Se₂Sn₃Te (Cmc2₁); DFT-LDA (remark: doubtful: it includes the strain energy of another functional's geometry); E − E(P3̄m1) 151.9 meV atom⁻¹
C₂H₂N₆O₄ (P2₁/c), P = 1.5 GPa; DFT-LDA; average volume per atom 9 Å³ per atom [measured: C2H2N6O4 (P21/c) at ambient pressure: volume 11.47 Å³/atom (293 K, diffraction)]
C6H10Cl4N4Sn (P-1), at 2 GPa; DD-r²SCANH; calculated smallest direct gap 3.521 eV
CoCuSb₃ (P6₃mc); r²SCAN; near-Fermi-level density of states (DOS, window half-width ≈ 0.2 eV) 0.578 states/eV per atom
AgAuCl₆ (P312), (0001)-plane biaxial strain: +0.75%; PET-MAD-S 1.6 (machine-learned potential); average volume per atom 24 Å³ per atom
Pb2HgSnTe4 (P2/m); WC; E_f -0.3 eV per atom
B2 iron monosilicide; GGA-PBEsol; Hill shear modulus 124.3 GPa; E_VRH 321.8 GPa; E − E(P213) 3.05 meV atom⁻¹; Poisson's ratio (Voigt–Reuss–Hill average) 0.294; longitudinal sound speed in the polycrystalline material 7.902 km s⁻¹; polycrystalline shear wave velocity 4.267 km s⁻¹ [measured: FeSi (P213): shear modulus 116.5 GPa (ultrasonic interferometry with synchrotron X-rays), Young's modulus 310 GPa]
ZrCo7 (P-6m2); MACE-MPA-0 (machine-learned potential); C44 50.40 GPa; Poisson's ratio (Voigt–Reuss–Hill average) 0.364; longitudinal sound speed in the polycrystalline material 5.470 km s⁻¹; polycrystalline shear wave velocity 2.527 km s⁻¹; Debye temperature from elastic constants 369.4 K